First-principles data

## Cu₆Si₂O₇ [C2/m]
DFT-PBEsol results
cell volume per atom: 11 Å³ per atom

## intermetallic MnPd₂Pt₉ [P4/mmm]
DFT-r2SCAN results
shear sound speed (polycrystalline): 1.960 km s⁻¹
Debye temperature (elastic): 266.1 K

## In₂Al₄P₃Sb₃ [P4̄m2]
DFT-r2SCAN results
ρ: 4.175 g/cm^3
nearest-neighbor distance averaged over all atoms: 2.513 Å
lattice parameter a: 4.201 Å
lattice constant c: 17.93 Å
average of the 4 shortest interatomic distances from the In site: 2.671 Å

## intermetallic Y₂Ti₂Rh₃ [R3̄m], at the lattice parameters of Y₂Hf₂Rh₃
PBEsol+DMFT results
calculated electronic band gap: 0.0 eV

## GeTiO₃ [P4mm]
HLE17 results
50th-percentile optical transition energy: 6.628 eV

## cadmium zinc sulfide Cd₂Zn₅S₇ [R3m]
MACE-MPA-0 (machine-learned potential) results
K0: 63 GPa

## infinite-layer LaNiO₂
MACE-MPA-0 (machine-learned potential) results
cell volume per atom: 13 Å³ per atom

## cerium fluorosulfide (CeSF) [P4/nmm], biaxially strained by +1.5% in the (001) plane
OFR2 results
spin polarisation of the electronic states near the Fermi level: 97.40 %
highest spin moment of any atom: 0.901 μ_B

## intermetallic Ti₂Co₃Ir [R3̄m]
PET-OMAD-S (machine-learned potential) results
cell volume per atom: 13 Å³ per atom

## LiBr [P63mc], at 3 GPa
GLLB-SC results
direction-averaged hole mass mh (harmonic mean): 1.049 mₑ

## ScHI₂ [R3m]
rVV10 results
direction-averaged hole mass mh (harmonic mean): 1.493 mₑ

## copper aluminum ditelluride (CuAlTe₂) [I4̄2d]
B3LYP results
calculated electronic band gap: 2.5 eV
expt.: band gap 2.18 eV (single crystal, 80 K, absorption edge from transmission and reflection)

## barium bismuth tantalum oxide Ba₂BiTaO₆ [Amm2]
rSCAN results
remark: doubtful: it includes the strain energy of another functional's geometry
ΔHf: -2.7 eV/atom

## Nb2WSiGe5 [C2]
DFT-PBEsol results
Debye temperature (elastic): 492.1 K

## Ge4SeTe3 [Cm]
r²SCAN-L results
direction-averaged hole mass mh (harmonic mean): 0.153 mₑ

## intermetallic TiMnRh₂ [P4/mmm]
PET-OMat-S (machine-learned potential) results
remark: not the ground state
K0: 148 GPa